According to PET-MAD-S 1.6 (machine-learned potential), Ag2InGaSe2Te2 [C2] has a volume of 29.3 Å³/atom. According to PBEsol, Cd2Hg2ZnSe5 [R3m] has a volume of 27.2 Å³/atom. According to PBEsol+U, Cd3ZnS3Te [R3m] has a volume of 25.3 Å³/atom. At the HISS level, Sr2OsH6 [Fm-3m] shows a volume of 12.1 Å³/atom. At the HSE06 level, Ru3Zn [I4/mmm] shows a volume of 13.3 Å³/atom. At the PET-OMAD-S (machine-learned potential) level, HfGe [P63/mmc] (NiAs-type before relaxation) shows a volume of 20.2 Å³/atom. According to optB88-vdW+U, KSrNb2O6 [P4/mmm] has a volume of 13.1 Å³/atom. At the BEEF-vdW level, RbCeS2 [R-3m] (+2.4% strain applied along the [1-100] axis) shows a volume of 31.1 Å³/atom. Experimentally, unstrained RbCeS2 (R-3m) has a volume of 29.77 Å³/atom (293 K, diffraction). At the rMS-RPBEl level, LaAgSeS [P3m1] shows a volume of 27.5 Å³/atom. At the rev-vdW-DF2 level, defect chalcopyrite ZnIn2Te4 shows a volume of 34.6 Å³/atom. According to SG4, Ge2BiAsTe5 [Cm] has a volume of 28.6 Å³/atom. According to r²SCAN+SOC, CaRhN [P42/mmc] has a volume of 16.0 Å³/atom. At the LDA level, LaCr2Si2C [P4/mmm] (-0.5% strain applied along the [001] axis) shows a volume of 13.8 Å³/atom. At the r²SCAN+rVV10 level, Cu5SbTe2 [I4/mmm] shows a volume of 18.6 Å³/atom. According to LDA, MgYAlGe2 [P3m1] has a volume of 20.9 Å³/atom. According to PBEsol, RbPbIrH6 [P3m1] has a volume of 13.9 Å³/atom. At the r²SCAN+SOC level, MoW3 [Immm] (+1% biaxial strain in the (010) plane) shows a volume of 16.0 Å³/atom. At the HSE12s level, PbSe2 [I4/mcm] (at 1 GPa) shows a volume of 26.5 Å³/atom. According to PBEsol, Ni5Si [C2/m] has a volume of 10.4 Å³/atom. According to SevenNet-l3i5 (machine-learned potential), K6F4BrCl [C2/m] has a volume of 25.9 Å³/atom. According to MS-PBEl, Sc2SnN [R-3m] has a volume of 17.2 Å³/atom. According to PBEsol, ordered PbS0.25Te0.75 [C2/m] (-0.75% strain applied along the [010] axis) has a volume of 31.2 Å³/atom. At the r²SCAN50 level, SiGe3 [R3m] (-1.5% biaxial strain in the (0001) plane) shows a volume of 20.9 Å³/atom. At the PBEsol level, HfSe [F-43m] shows a volume of 25.7 Å³/atom.